Computed values

[DFT (r2SCAN)] Hg3SeS2 (space group Imm2), carriers: holes, per-atom: 0.1: superconducting temperature with 0.1 holes per atom in r2SCAN = 0.0 K, superconducting temperature by anisotropic theory with 0.1 holes per atom in r2SCAN = 0.0 K, electron-phonon coupling λ with 0.1 holes per atom in r2SCAN = 0.21, logarithmic mean energy of the phonons that couple with 0.1 holes per atom in r2SCAN = 6.2 meV
[r²SCAN+rVV10] MgRhBi (space group P4_2/mnm): density = 8.98 g/cm³, energy above competing phases = 58 meV/atom, cohesive energy = 3.71 eV/atom, states at Fermi level = 0.39 per eV per atom
[hybrid DFT (HSE06)] MgGa2SnN4 (space group Pmn2_1): calculated least direct gap = 2.46 eV
[hybrid DFT (HSE06)] Mg2ZnO3 (space group Immm): calculated least direct gap = 5.40 eV
[DFT (r2SCAN)] YCo2Ga3 (space group Cmcm): root-mean-square Fermi velocity = 2.94 10⁵ m/s, plasma frequency along a = 2.63 eV, plasma frequency along b = 2.83 eV, plasma frequency along c = 2.74 eV
[DFT (r2SCAN)] cubic strontium zirconium oxide (space group Pm-3m): bulk modulus = 167 GPa [measured: SrZrO3 (Pnma): bulk modulus = 157 GPa (powder, quoted from McKnight et al. and Knight and Bull)]
[r²SCAN+rVV10] Sn(OH)Br (space group C2/m): energy of formation = -1.08 eV per atom
[isotropic Eliashberg theory in PBEsol] D022 NbGa3: superconducting temperature by isotropic Eliashberg theory = 0.0 K